Task: estimate the rigid-ion Morse (force field) result for the (0001) surface of Sc2O3 [P-3m1] (16.6 Å film).
Answer: E_surf 0.53 J m⁻²

Task: estimate the DFT (PBE) result for the (110) surface of Ta2MoCo [Fm-3m] (6.7 Å film).
Answer: total magnetic moment per atom 0.07 Bohr magnetons per atom

Q: What does DFT (r2SCAN) give for a 2D slab of Sb2Te3 (antimony telluride) [R-3m, rhombohedral] (1-layer-thick film)?
A: The ionization potential is 5.02 eV.

Q: What does PBE+D3 give for the neutral Al self-interstitial in ordered Ga0.2Al0.8As0.6Sb0.4 [Cm, monoclinic] (vs. pure elements, 30 atoms/cell) (remark: doubtful: it includes the strain energy of another functional's geometry)?
A: The formation energy E_f is 2.45 eV.

Q: What does HSE06@PBE give for a (11-20)-oriented surface of ordered Ga0.5Al0.5N [P3m1, trigonal] (thickness t = 9.5 Å)?
A: The electron affinity (EA) is 3.24 eV.

Q: What does DFT (PBE) give for Al8C3Ge3 [Cm, monoclinic]?
A: The mean atomic volume is 16.4 Å³ per atom.

Q: What does vdW-DF give for the neutral C self-interstitial in TiC (titanium carbide) [R-3m, rhombohedral] (+3% biaxial (111) strain, 32-atom supercell, C-rich conditions) (remark: doubtful: it includes the strain energy of another functional's geometry)?
A: The formation energy E_f is 3.47 eV.

Task: estimate the DFT (PBE) result for rocksalt cadmium oxide.
Answer: mean atomic volume 13.7 Å³ per atom
In the lab, it shows a volume of 12.94 Å³/atom (diffraction).